Simulation summary

Calculations on Sc6Cu4AlIn (I4/mmm, tetragonal) with r2SCAN+rVV10 yield a formation energy of -0.37 eV per atom. With PET-OMat-S+D3(BJ) (machine-learned potential), we obtain for ZrS2Br2 (C2/m) (remark: without LO-TO splitting) a highest zone-center phonon frequency of 534 cm⁻¹. Calculations on NbWSSe3 (P3m1, trigonal) (+0.8% biaxial strain in the (0001) plane) with HSEsol yield a density of states within about 0.2 eV of the Fermi level of 0.405 states/eV per atom. Calculations on Sr4NiPtCu2P4 (Imm2, orthorhombic) (+2% biaxial strain in the (001) plane) with HSE yield a volume of 21.4 Å³ per atom. With HSE, we obtain for tetragonal Cu2CdGeSe4 (-1.2% biaxial strain in the (001) plane) a theoretical band gap of 0.98 eV. Experimentally, unstrained Cu2CdGeSe4 (tetragonal stannite, I-42m) has a band gap of 1.2 eV (single crystal, 300 K, optical absorption). Calculations on LaMnSbO6 (P312, trigonal) (-3% biaxial strain in the (10-10) plane, other dimensions held) with MACE-MPA-0 (machine-learned potential) yield an energy relative to the unstrained cell of 23.96 meV/atom and a mean in-plane stress, positive in tension of -10.07 GPa. Calculations on Ni2CuAl3 (Cmmm, orthorhombic) with MACE-MPA-0 (machine-learned potential) yield a volume of 12.3 Å³ per atom. Calculations on Au2SnSSe2 (Cmc21) with r2SCAN0 yield a theoretical band gap of 2.81 eV.